First-principles data

Compound, Symmetry, Case, Method, Calculated electronic band gap [eV], expt.
cesium tin fluoride, "Cmcm, orthorhombic", -, HSE06, 3.33, -
RbAc2GaSb2O10, "P4/mmm, tetragonal", -, HSE06, 2.62, -
Li4MgP2, "R3m, rhombohedral", -, r²SCAN, 1.73, -
Bi(CO3)F, "Pnma, orthorhombic", -, HSE06, 4.96, -
Al3PS3, Cm, -, HSE06, 2.21, -
BaPtBr6, "F-43m, cubic", -, HSE06, 1.82, -
orthorhombic cesium dihydrogen arsenate, -, -, HSE06, 6.14, -
cubic rubidium telluride, -, -, DD-r2SCANH with spin-orbit coupling, 3.62, Rb2Te (phase not stated): band gap 3.3 eV
LiTl2ScCl6, R-3, -, HSE06, 4.93, -
wurtzite magnesium telluride, -, -, G0W0 with spin-orbit coupling, 3.88, "band gap 3.49 eV (β, wurtzite, direct)"
Sr6PdPt, "Fm-3m, cubic", -, PBE, 0.00, -
NaPa3O8, I4/mmm, -, HSE06, 4.23, -
barium tellurite, "P21/m, monoclinic", -, DD-r2SCANH with spin-orbit coupling, 5.00, "optical gap 3.8 eV (from a Tauc plot for direct transitions, at an unstated temperature, by diffuse reflectance, on a powder)"
LaFePO, "P4/nmm, tetragonal", -, r²SCAN, 0.09, "band gap 0 eV (a metal, no gap)"
Pd2Ga3, P-3m1, -, r²SCAN, 0.00, -
KGeSiH, P-3m1, -, HSE06, 2.22, -
KTlTe3, "Cc, monoclinic", -, HSE06, 1.46, -
LuYTe3, R-3, -, HSE06, 1.77, -
Hg5O3, C2, -, rev-vdW-DF2, 0.73, -
HgCd2, I4/mmm, -, r2SCAN+rVV10, 0.00, -
Pt4Ag4Cd, "I4/mmm, tetragonal", -, r²SCAN, 0.00, -
Rb2AgBiF6, "Fm-3m, cubic", -, HSE06, 3.98, -
thallium hexafluoroarsenate, "R-3, rhombohedral", -, HSE06, 6.25, -
cubic cesium tin bromide, -, start: r²SCAN, GW (G0W0@r2SCAN), 1.19, -